{"formula": "CoAl (cobalt aluminide)", "sg": "R-3m", "xc": "DFT-PBEsol", "volume per atom [Å³/atom]": 12}
{"formula": "zinc-blende HgSe", "sg": "F-43m", "xc": "Stillinger-Weber (force field)", "volume per atom [Å³/atom]": 28, "experiment": "volume 27.98 Å³/atom (diffraction)"}
{"formula": "ordered GaP0.25As0.5Sb0.25", "sg": "Pm", "xc": "GFN1-xTB (tight binding)", "volume per atom [Å³/atom]": 25}
{"formula": "SnGeO4", "sg": "C2", "xc": "DFT-PBE", "volume per atom [Å³/atom]": 19}
{"formula": "SnGe2C3", "sg": "Imm2", "xc": "DFT (r2SCAN)", "volume per atom [Å³/atom]": 13}
{"formula": "In2Ga4PSb3As2", "sg": "Pm", "xc": "DFT (LDA)", "volume per atom [Å³/atom]": 26}
{"formula": "ordered LiTa0.5Nb0.5O3", "sg": "C2", "xc": "MACE-MPA-0 (machine-learned potential)", "volume per atom [Å³/atom]": 13}
{"formula": "NaIn", "sg": "Pm-3m", "xc": "DFT (LDA)", "volume per atom [Å³/atom]": 24, "experiment": "NaIn (Fd-3m): volume 24.63 Å³/atom (diffraction)"}
{"formula": "ordered InAl0.5Ga0.5O3", "sg": "Cm", "xc": "DFT (LDA)", "volume per atom [Å³/atom]": 11}
{"formula": "Na2Ga3", "sg": "I4/mmm", "xc": "DFT (r2SCAN)", "volume per atom [Å³/atom]": 23}
{"formula": "VFe2Al", "sg": "Fm-3m", "xc": "DFT-PBEsol", "volume per atom [Å³/atom]": 11}
{"formula": "Fe (iron)", "sg": "Fm-3m", "xc": "vdW-DF-cx", "remark": "doubtful", "volume per atom [Å³/atom]": 10, "experiment": "volume 11.58 Å³/atom (diffraction)"}